Calculated properties

Sr3Ru2O9 (P-1) by r²SCAN -> bulk elastic modulus 66 GPa
Hf2InC MAX phase (P63/mmc) by r²SCAN -> bulk elastic modulus 139 GPa
Mn3Ru13 (Amm2) by r²SCAN -> bulk elastic modulus 253 GPa
ZnIn (Cmcm) by r²SCAN -> bulk elastic modulus 50 GPa
K2Ca2Ge2O7 (P-31m) by r²SCAN -> bulk elastic modulus 91 GPa
Ni3Si (Pm-3n) by r²SCAN -> bulk elastic modulus 229 GPa
Sr3Nb2O7 (I4/mmm) by r²SCAN -> bulk elastic modulus 158 GPa
In5Bi3 (I4/mcm) by LDA -> bulk elastic modulus 52 GPa
ordered Ge0.25Si0.75 (I-42d) by r²SCAN -> bulk elastic modulus 91 GPa
CuS2 (Pa-3) by r²SCAN -> bulk elastic modulus 87 GPa [experimental value: bulk modulus = 98.8 GPa (powder, X-ray diffraction to 7 GPa)]
BaGdPd4Si4 (P4/mmm) by r²SCAN -> bulk elastic modulus 80 GPa
Ca4ZnFe3Si8O24 (P2) by r²SCAN -> bulk elastic modulus 117 GPa
MnGaAl2 (P42/mnm) by r²SCAN -> bulk elastic modulus 93 GPa
Zr4AsTe5 (C2/m) by r²SCAN -> bulk elastic modulus 53 GPa
Ti2Ge (I4/mcm) by r²SCAN -> bulk elastic modulus 139 GPa
Sr2Pb3O8 (P63mc) by r²SCAN -> bulk elastic modulus 88 GPa